DFT (r2SCAN) predicts that LaNiIrGe2 in I-4m2 has a DOS at the Fermi level (SOC included) of 0.42 per eV per atom.
DFT (r2SCAN) predicts that Ca₃Mg₃In₂Ga in #189 has a bare intraband plasma frequency ħω_p of 4.08 eV, a smallest principal value of unscreened ħω_p of 3.31 eV, a lowest plasmon excitation energy of 11.51 eV, a quasi-static Q_LSPR (−ε1/ε2) at 633 nm of 0.56, an absorptance averaged over the solar spectrum in the opaque limit of 35 % and a VLT (10 nm film) of 27 %.
DFT (r2SCAN) gives MnRuIr₄ in #47 a 44 component of the elastic stiffness tensor in Voigt notation of 203 GPa, a 55 component of the elastic stiffness tensor in Voigt notation of 138 GPa and a 66 component of the elastic stiffness tensor in Voigt notation of 242 GPa.
r2SCAN+U predicts that Li₅CrBr₂Cl₆ in #65 has an opposite-spin valence band edge below the VBM of 0.17 eV and a spin splitting between the conduction band edges of 1.40 eV.
DFT (r2SCAN) gives YAuSn in #186 an Y 4d orbital occupancy per atom of 2.1, an occupied Y 4d band center relative to the Fermi level of -3.14 eV, an Au 5d orbital occupancy per atom of 9.6, an occupied Au 5d band center relative to the Fermi level of -5.71 eV, a Sn 5s orbital occupancy per atom of 1.4 and an occupied Sn 5s band center relative to the Fermi level of -8.39 eV.
DFT (r2SCAN) gives BaCl₂·H₂O in #62 a linear pressure coefficient of Eg of 117 meV/GPa, a calculated ∂Eg/∂(ln V) of -3.58 eV, a calculated hydrostatic deformation potential of the lowest direct gap (dE/d ln V) of -3.58 eV and a bulk modulus of 30.4 GPa.
DFT (r2SCAN) gives Gd₃InN in #221 a volume per atom of 23.2 Å³/atom. When it is measured, the volume is 23.00 Å³/atom (diffraction).
DFT (r2SCAN) gives YIr2Al9 in I41/amd a mean ε2 over 800–2500 nm (interband only, no Drude term) of 47.
r2SCAN+rVV10 predicts that C₁₈H₁₆IS₈ in #2 has a DOS at the Fermi level (SOC included) of 0.11 per eV per atom.
DFT (r2SCAN) predicts that Y₂TaPt₄Ga₃ in #115 has an yttrium 4d density of states at the Fermi energy per eV per yttrium atom of 0.92, a tantalum 5d density of states at the Fermi energy per eV per tantalum atom of 1.77, a platinum 5d density of states at the Fermi energy per eV per platinum atom of 0.27, a gallium 4s density of states at the Fermi energy per eV per gallium atom of 0.046 and a gallium 4p density of states at the Fermi energy per eV per gallium atom of 0.42.
DFT (r2SCAN) predicts that PrGdAg₂O₄ in #164 has an n-type DOS effective mass of 0.66 m0, an effective conduction band density of states (300 K) of 1.4e+19 cm^-3, an energy difference from the first conduction band to the next with the same spin of 0.40 eV, an effective hole mass of 3.4 m0, a valence-band density-of-states effective mass of 11 m0 and an effective density of states in the valence band at room temperature of 9.2e+20 cm^-3.
DFT (r2SCAN) predicts that YFePdSi2 in I-4m2 has a magnitude of the Pd quadrupole coupling constant of 43.3 MHz, a position of the highest-frequency peak in the palladium NQR spectrum of 13.0 MHz, an electric field gradient (EFG) Vzz at silicon nuclei of 1.66 ×10²¹ V/m² and a Si quadrupolar asymmetry parameter ηQ of 0.90.
hybrid DFT (HSE06) predicts that AgPd₂Se₃ in #164 has a calculated min. direct gap of 0.39 eV, a calculated band gap with SOC of 0.17 eV and a calculated spin-orbit-corrected direct band-gap energy of 0.38 eV.
hybrid DFT (HSE06) predicts that K₂Y₂TeS₆ in #12 has a calculated min. direct gap of 3.10 eV, a calculated band gap with SOC of 2.86 eV and a calculated spin-orbit-corrected direct band-gap energy of 2.86 eV.
DFT (r2SCAN) predicts that MgTiIr₂ in #225 has a K0 of 215 GPa.
DFT (r2SCAN) predicts that BaSrPd2P2 in P-3m1 has a volume per atom of 23.2 Å³/atom.
r2SCAN+rVV10 predicts that K₂LiTl₃I₆ in #12 has an average Bader volume of K of 22.1 Å^3, an average Bader volume of Li of 4.7 Å^3, an average Bader volume of Tl of 34.3 Å^3 and an average Bader volume of I of 53.9 Å^3.
DFT (r2SCAN) predicts that Y₂PtIn in #123 has an electric field gradient (EFG) Vzz at yttrium nuclei of 0.90 ×10²¹ V/m², an Y quadrupolar asymmetry parameter ηQ of 0.00, an electric field gradient (EFG) Vzz at indium nuclei of -9.14 ×10²¹ V/m², an In quadrupolar asymmetry parameter ηQ of 0.00, a magnitude of the In quadrupole coupling constant of 171 MHz and a position of the highest-frequency peak in the indium NQR spectrum of 28.4 MHz.
DFT (r2SCAN) predicts that BaBiF₅ in #57 has a first-neighbor distance r(Bi–F) of 2.09 Å and a first-neighbor distance r(Ba–F) of 2.64 Å.
hybrid DFT (HSE06) predicts that YbNb(BO3)2 in R-3 has a magnitude of the largest Nb magnetic moment within atomic spheres of 0.80 μ_B and a magnitude of the largest Yb magnetic moment within atomic spheres of 0.55 μ_B.
hybrid DFT (HSE06) predicts that YAl3N4 in Cm has a calculated energy gap of 3.71 eV.
DFT (r2SCAN) predicts that CaSc₅Ga₆ in #12 has a first-neighbor distance r(Sc–Ga) of 2.86 Å and a first-neighbor distance r(Ca–Ga) of 3.03 Å.
DFT (r2SCAN) predicts that EuHBr in #129 has an average Bader volume of Eu of 20.0 Å^3, an average Bader volume of H of 10.1 Å^3 and an average Bader volume of Br of 32.1 Å^3.
DFT (r2SCAN) predicts that CuCdNp₂O₈ in #65 has an energy above the ground-state hull of 44 meV atom⁻¹, a crystal binding energy relative to isolated atoms of 5.35 eV atom⁻¹, a ρ_calc of 8.28 g/cm3 and a formation energy with SOC of -2.356 eV atom⁻¹.
DFT (r2SCAN) predicts that GdCoSi₂ in #63 has an unscreened plasma frequency of 3.46 eV, a Fermi velocity vF (rms) of 4.26 ×10⁵ m/s, a ρλ of 18.9 ×10⁻¹⁶ Ω m², a lowest plasma frequency ωp of 2.18 eV, a maximum plasma frequency of 4.32 eV and a ρ × λ (best axis) of 13.1 ×10⁻¹⁶ Ω m².
DFT (r2SCAN) predicts that Cs2B6H6 in Fm-3m has a formation energy per atom of -0.37 eV atom⁻¹.
DFT (r2SCAN) gives ordered CaAu₂In₀.₅Ga₁.₅ in #115 an ε1 at 633 nm of -11 and an imaginary part of the relative permittivity at 633 nm of 21.
DFT (r2SCAN) gives Nb₂(PO₄)₃ in #60 a local magnetic moment on Nb of 0.25 μ_B.
DFT (r2SCAN) predicts that ScGa6 in P4/nbm has an imaginary dielectric function ε2 (interband only) at 3 eV of 27 and an imaginary dielectric function ε2 (interband only) at 5 eV of 6.0.
DFT (r2SCAN) predicts that SrTiO₃ in #148 has a volume per atom of 13.2 Å³/atom. In experiments on SrTiO3 (Pm-3m), the volume is 11.85 Å³/atom (diffraction).
r2SCAN+U predicts that VO₂ in #9 has a Curie temp. of 131 K, a mean-field ordering temperature of 186 K, a paramagnetic Curie temperature θp of 184 K, a magnon energy bandwidth of 156 meV, a magnon stiffness constant D of 164 meV Å² and an exchange constant A of 1.9 pJ/m. When VO2 (phase not stated) is measured, the Curie-Weiss temperature is -629 K (metallic phase above 340 K, magnetic susceptibility).
r2SCAN+U shifted to the HSE06 gap gives CrZrSbO₆ in #102 a RI (long-wavelength limit) of 2.04, a high-frequency relative permittivity of 4.17, a refractive index at a wavelength of 589 nm of 2.08, an optical birefringence (λ → ∞) of 0.127, a birefringence value (Δn) at λ = 589 nm of 0.134 and an Abbe no. of 35.